Calculated properties

[DFT (PBEsol)] tetragonal YSc2N3 (I4/mmm, no. 139), biaxially strained by +0.8% in the (001) plane: DOS within ~0.2 eV of E_F = 0.024 states/eV per atom, ΔE vs. the undeformed cell = 1.912 meV/atom, mean in-plane stress (negative in compression) = 3.269 GPa
[revPBE] monoclinic nickel cobalt sulfide (C2/m, no. 12): DOS within ~0.2 eV of E_F = 0.665 states/eV per atom, modulus of rigidity (Hill average) = 44.38 GPa, VRH Young's modulus = 114.8 GPa, Poisson's ratio (Hill) = 0.294, polycrystalline P-wave velocity = 5.551 km/s, transverse elastic wave velocity in the polycrystal = 3.001 km/s
[DFT-LDA] Se (P3121), +2% uniaxial strain along [11-20]: average volume per atom = 23 Å³/atom; vs observed: unstrained Se (P3121): volume = 26.10 Å³/atom (diffraction)
[r2SCAN meta-GGA] orthorhombic NbTi3Si2C2 (Pmmm, no. 47), pressure: 16 GPa: average volume per atom = 12 Å³/atom
[r2SCAN meta-GGA] tetragonal Pb2Hg (I4/mcm, no. 140): DOS within ~0.2 eV of E_F = 0.452 states/eV per atom
[B3LYP] ScGaAl2N4 (P-42m), +1.6% biaxial strain in the (001) plane: calculated direct band gap = 5.068 eV
[SCAN] trigonal Al2ScLaO6 (P-3m1, no. 164): harmonic mean of the directional hole effective masses = 1.737 m_e
[CHGNet 0.3.0 (machine-learned potential)] tantalum ditelluride, sheet, under an in-plane biaxial strain of +3%: lowest optical phonon frequency at Γ (imaginary shown as negative) = 62.57 1/cm
[DFT (PBEsol)] tetragonal Al8Cu4Y (I4/mmm, no. 139): unit-cell edge length a = 8.731 Å, cell length c = 5.090 Å, calculated density = 4.784 g/cm3, mean nearest-neighbour distance = 2.617 Å, d_min(Y–first shell) = 3.033 Å, distance from Y to its farthest first-shell neighbor = 3.339 Å; vs observed: a = 8.748, c = 5.146 Å (Mn12Th type)
[TPSS] zinc-blende CdTe (F-43m), -0.5% biaxial strain in the (110) plane: ΔE vs. the undeformed cell = 0.331 meV/atom, mean in-plane stress (negative in compression) = -0.294 GPa
[DFT-LDA] rhombohedral ordered Ga0.8Al0.2P0.4As0.6 (R3m, no. 160), (0001) biaxial strain, ε_∥ = +1%, ε_⊥ = 0: calculated bandgap = 0.8 eV
[GW (G₀W₀@LDA)] tetragonal ordered Mg0.5Hg0.5Br2 (P-4m2, no. 115), at the lattice parameters of MgHgCl4: calculated direct band gap = 3.109 eV